We ran HSE06 hybrid DFT on NaBa2SbO (P4/mmm) and found that its theoretical density is 5.065 g/cm3, its average distance from each atom to its closest neighbor is 2.792 Å, its unit cell dimension a is 5.383 Å, its c lattice constant is 4.926 Å and its mean Na-site bond distance (CN = 2) is 2.463 Å.

When V8Au (I4/mmm, No. 139) (+1% isotropic strain within the (001) plane) is calculated with PET-OMat-S (machine-learned potential) (remark: without LO-TO splitting), the highest phonon wavenumber at q = 0 (without LO–TO splitting) is 313 cm-1.

We ran LAK on rutile VO2 (P42/mnm) (-1% uniaxial strain along [110]) and found that its magnetic moment per atom is 0.33 Bohr magnetons per atom.

When K4SnPbSe2Te2 (Pm, No. 6) is calculated with HSE06 hybrid DFT (remark: doubtful: it includes the strain energy of another functional's geometry), the enthalpy of mixing ΔH_mix from the P21/m end members K2PbSeTe and K2SnSeTe is -0.335 meV atom⁻¹.

We ran DFT-LDA on anti-Ruddlesden-Popper Ca4Sb2O (I4/mmm) and found that its calculated minimum direct band gap is 1.044 eV.

When 3R-molybdenum disulphide is calculated with HSE06+D3, the unit cell dimension a is 3.136 Å, the c lattice constant is 18.64 Å, the theoretical density is 5.024 g/cm3, the average distance from each atom to its closest neighbor is 2.381 Å, the shortest bond length from Mo to its first coordination sphere is 2.381 Å and the first-shell Mo bond distance (max.) is 2.381 Å. When it is measured, a = 3.16, c = 18.45 Å (rhombohedral) and the density is 5.0098 g/cm³ (3R, single crystal).

When Ba2Zn2SiGe (P-6m2, No. 187) is calculated with DFT-LDA, the electronic DOS in a window of about ±0.2 eV centered on the Fermi energy is 0.346 states/eV per atom.

When Zr4SnC2As (P-6m2, No. 187) is calculated with SG4, the formation energy from the elements is -1.01 eV per atom.

We ran r²SCAN+rVV10 on La4NiIn3 (Pmm2, No. 25) and found that its cell volume per atom is 29.8 Å^3/atom.

When GaAl2P3 (Imm2) (at 8 GPa) is calculated with PET-OMAD-S (machine-learned potential), the average lattice thermal conductivity at 300 K is 33.71 W m⁻¹ K⁻¹ and the mean phonon thermal conductivity κph at 300 K, excluding phonon-isotope scattering is 34.30 W m⁻¹ K⁻¹.

We ran r²SCANh on indium monotelluride (P-6m2, No. 187) and found that its calculated minimum direct band gap is 1.160 eV. Measurements on InTe (tetragonal TlSe-type, I4/mcm) find a band gap of 0.4 eV (77 K, scanning tunnelling spectroscopy).

We ran rVV10 on 1T-NbSe2 (P-3m1) (+0.75% uniaxial strain along [1-100]) and found that its cell volume per atom is 22.8 Å^3/atom. When unstrained NbSe2 (P-6m2) is measured, the volume is 22.24 Å³/atom (diffraction).

We ran MS2 on chalcopyrite copper indium diselenide (I-42d, No. 122) (remark: doubtful: it includes the strain energy of another functional's geometry) and found that its formation energy from the elements is -0.39 eV per atom. In experiments on it, the formation enthalpy is -200 kJ/mol.

When NiAl5 (I4/mcm, No. 140) is calculated with DFT (PBEsol) (remark: without LO-TO splitting), the highest phonon wavenumber at q = 0 (without LO–TO splitting) is 415 cm-1.

When In3AsS3 (Cm, No. 8) ([001] axis strained uniaxially by +4.5%) is calculated with AM05, the elastic strain energy is 7.800 meV atom⁻¹ and the uniaxial normal stress (compression negative) is 1.953 GPa.

When zinc blende cobalt mononitride ([110] axis strained uniaxially by -4.5%) is calculated with DFT-LDA, the wavenumber of the lowest-lying optical phonon at the Brillouin zone centre (negative if imaginary) is 649.6 cm-1.

When Cs2SnCl3Br (I4mm, No. 107) is calculated with r2SCAN meta-GGA (remark: without LO-TO splitting), the highest phonon wavenumber at q = 0 (without LO–TO splitting) is 169 cm-1.

When Na4BaSb2 (R-3m, No. 166) is calculated with HSE06 hybrid DFT, the formation energy from the elements is -0.71 eV per atom.

When Mg2B2C (C2/m, No. 12) is calculated with r2SCAN meta-GGA, the cell volume per atom is 13.2 Å^3/atom.

When Mg3Te2S (Cc, No. 9) is calculated with DFT-LDA, the relative permittivity εr (electronic contribution, averaged over directions) is 5.308 and the zero-frequency electronic refractive index (directional average) is 2.304.

When SrAg2PbCl6 (R-3, No. 148) (1.5 GPa) is calculated with AM05, the calculated energy gap is 3.09 eV.

When TiAuAl (F-43m) is calculated with BEEF-vdW, the formation energy from the elements is -0.31 eV per atom.

We ran HSE06+BSE on Ca2AlTaO6 (R-3, No. 148) and found that its binding energy E_bind of the lowest momentum-direct exciton is 1.251 eV, its EX (lowest bright state) is 4.991 eV and its 589 nm refractive index with excitonic contributions included is 2.071.

We ran DFT (PBEsol) on Zr3MoPd2Si3 (Amm2) and found that its Debye temperature (elastic) is 424.9 K.

When Ti3MgC (Pm-3m, No. 221) (same cell size and shape as Ti3AlC) is calculated with r2SCAN meta-GGA, the average distance from each atom to its closest neighbor is 2.258 Å and the mean Mg-site bond distance (CN = 12) is 2.949 Å.

We ran optB88-vdW on MoNi2Al3 (P4/mmm) and found that its cell volume per atom is 13.1 Å^3/atom.

We ran r2SCAN meta-GGA on SrGa3Si (I4mm, No. 107) (same cell size and shape as SrAl3Si) and found that its unscreened plasma energy averaged over polarisation directions is 5.153 eV, its in-plane Drude plasma frequency is 6.046 eV, its unscreened plasma frequency along c is 2.561 eV, its directionally averaged resistivity–mean free path product is 20.12 10⁻¹⁶ Ω m², its product of resistivity and electron mean free path in the ab plane is 15.37 10⁻¹⁶ Ω m² and its c-axis resistivity scaling figure of merit (ρ0λ) is 52.57 10⁻¹⁶ Ω m².

We ran HSE06 hybrid DFT on RbK4AuSb2 (R-3m, No. 166) and found that its calculated energy gap is 1.41 eV.

We ran DFT-LDA on GaB2As3 (Imm2, No. 44) and found that its calculated minimum direct band gap is 0.762 eV.

We ran DFT (PBEsol) on KZrF5 (Immm, No. 71) (-1% isotropic strain within the (001) plane) and found that its elastic strain energy is 1.367 meV atom⁻¹ and its half-trace of the in-plane stress tensor (compression negative) is -1.118 GPa.

We ran DFT (PBEsol) on NaAg4Br5 (I4/mmm, No. 139) (+1.6% isotropic strain within the (001) plane) (remark: without LO-TO splitting) and found that its highest phonon wavenumber at q = 0 (without LO–TO splitting) is 167 cm-1.

When MnSn4 (Im-3m, No. 229) is calculated with DFT (PBEsol), the cell volume per atom is 24.5 Å^3/atom.